According to r2SCAN+rVV10, stibioclaudetite (SbAsO$_{3}$) has a mean atomic volume of 15.9 Å^3/atom. In experiments on it, the volume is 16.22 Å³/atom (diffraction).